Formula  Symmetry  Functional  Result  measured
Sc3AlO  Pm-3m  PBEsol  Poisson's ratio (Hill average) 0.235; longitudinal speed of sound in a polycrystal 7.543 km/s; transverse speed of sound in a polycrystal 4.439 km/s; elastic Debye temperature 576.8 K  -
Sr4MnPdO6  C2/m  PBEsol  Poisson's ratio (Hill average) 0.258; longitudinal speed of sound in a polycrystal 5.717 km/s; transverse speed of sound in a polycrystal 3.266 km/s; elastic Debye temperature 443.1 K  -
Cu2Si  Immm  PBEsol  Poisson's ratio (Hill average) 0.349; longitudinal speed of sound in a polycrystal 5.545 km/s; transverse speed of sound in a polycrystal 2.668 km/s; elastic Debye temperature 391.6 K  -
Ta2RuAl  Immm, #71  PBEsol  Poisson's ratio (Hill average) 0.296; longitudinal speed of sound in a polycrystal 5.127 km/s; transverse speed of sound in a polycrystal 2.759 km/s; elastic Debye temperature 366.4 K  -
SrZn3O4  Pm-3m, #221  vdW-DF-C09  Poisson's ratio (Hill average) 0.270; longitudinal speed of sound in a polycrystal 6.370 km/s; transverse speed of sound in a polycrystal 3.578 km/s; elastic Debye temperature 519.3 K  -
rocksalt HfC  -  PBEsol  Poisson's ratio (Hill average) 0.197; longitudinal speed of sound in a polycrystal 6.299 km/s; transverse speed of sound in a polycrystal 3.868 km/s; elastic Debye temperature 552.0 K  Poisson's ratio 0.166 (polycrystal, 95% dense, 298 K), Debye temperature 549 K (calorimetric, per gram-atom of alloy, low-temperature heat capacity)
Ca2TiSnO6  Fm-3m, #225  rigid-ion Morse (force field)  Poisson's ratio (Hill average) 0.261; longitudinal speed of sound in a polycrystal 7.941 km/s; transverse speed of sound in a polycrystal 4.519 km/s; elastic Debye temperature 650.8 K  -
TaRuIrCu  Pmmm, #47  PBEsol  Poisson's ratio (Hill average) 0.311; longitudinal speed of sound in a polycrystal 5.262 km/s; transverse speed of sound in a polycrystal 2.756 km/s; elastic Debye temperature 381.1 K  -
NaCl-type CaSe  -  PBEsol  Poisson's ratio (Hill average) 0.228; longitudinal speed of sound in a polycrystal 5.021 km/s; transverse speed of sound in a polycrystal 2.982 km/s; elastic Debye temperature 334.6 K  -
LaZr3N4  Pm-3m  r2SCAN  Poisson's ratio (Hill average) 0.246; longitudinal speed of sound in a polycrystal 7.416 km/s; transverse speed of sound in a polycrystal 4.305 km/s; elastic Debye temperature 595.5 K  -
TiNbV4  F-43m, #216  PBEsol  Poisson's ratio (Hill average) 0.445; longitudinal speed of sound in a polycrystal 5.602 km/s; transverse speed of sound in a polycrystal 1.759 km/s; elastic Debye temperature 244.6 K  -
SrThF6  Fm-3m  HISS  Poisson's ratio (Hill average) 0.339  -